crystal & symmetry & case & experiment & method & volume [A^3/atom] \\
\hline
AlNa2F5 & Immm, orthorhombic & - & - & PET-MAD-S 1.6 (machine-learned potential) & 12.1 \\
PbSnSr2O6 & C2/m, monoclinic & - & - & MACE-MPA-0 (machine-learned potential) & 14.6 \\
TaRu5CoAl5 & I-4m2 & - & - & DFT-PBEsol & 13.3 \\
Al3AuO6 & P-1 & - & - & DFT-HSE06 & 10.0 \\
Zr2NiSbP & P63/mmc & - & - & DFT-r2SCAN & 18.4 \\
ordered ZrSi0.5Ge1.5 & C2, monoclinic & - & - & DFT-PBEsol & 17.2 \\
ordered PbHgS1.5Te0.5 & Amm2, orthorhombic & - & - & AM05 & 30.1 \\
BaRh3Sn2 & P6/mmm & - & - & DFT-PBEsol & 20.6 \\
Ga2B5N6P & R3m & - & - & DFT-PBEsol & 8.2 \\
AlW2NbC2 & P63/mmc, hexagonal & - & - & TM & 12.5 \\
Ta3W3Mo2 & Immm & -2.4% uniaxial strain along [001] & - & PET-OMat-S (machine-learned potential) & 16.6 \\
ordered Ba1.5Sr0.5MgSi2O7 & Cm, monoclinic & +3% uniaxial strain along [010] & - & DFT-r2SCAN & 15.1 \\
AlFe2Nb & P4/mmm, tetragonal & - & - & PET-OMat-S (machine-learned potential) & 13.1 \\
β-Co & - & - & volume = 11.13 Å³/atom (291 K, diffraction) & DFT-r2SCAN & 10.8 \\
orthorhombic Bi2Se3 & - & +0.75% uniaxial strain along [010] & unstrained Bi2Se3 (Pnma): volume = 28.11 Å³/atom (diffraction) & DFT-r2SCAN & 29.8 \\
AuPd2Ta & R-3m, rhombohedral & - & - & DFT-r2SCAN & 16.3 \\